[DFT (PBEsol)] MnMg2S3 [I-4m2] (remark: doubtful): harmonic mean of the directional hole effective masses = 2.128 m₀
[DFT (PBE)] Cs2RuCl6 [Fm-3m], +1.5% uniaxial strain along [001], other dimensions held: net spin moment = 0.2 μB per atom
[PET-MAD-S 1.6+D3(BJ) (machine-learned potential)] MgHg4SSe4 [Imm2]: shear modulus (VRH average) = 14.22 GPa, Young's modulus (Voigt–Reuss–Hill average) = 38.99 GPa
[DFT (PBE)] BiSbO4 [P-4m2], at 12 GPa: average volume per atom = 12 Å^3/atom [observed: BiSbO4 (C2/c) at ambient pressure: volume 12.86 Å³/atom (293 K, diffraction)]
[PET-OMAD-S (machine-learned potential)] ordered Ga0.5Al0.5As [P1]: average volume per atom = 23 Å^3/atom
[DFT (PBEsol)] CoPd [R-3m]: net spin moment = 1.1 μB per atom [observed: CoPd (Fm-3m): saturation moment per atom 1.16 μB (extrapolated to 0 K and infinite field, magnetic induction)]
[DFT (r2SCAN)] Li6SbBi [R-3m], +0.5% biaxial strain in the (0001) plane: theoretical minimum vertical band gap = 1.633 eV
[rev-vdW-DF2] Ge2SbScTe5 [P3m1], +1% uniaxial strain along [1-100] (remark: doubtful): electron band mass = 0.17 m₀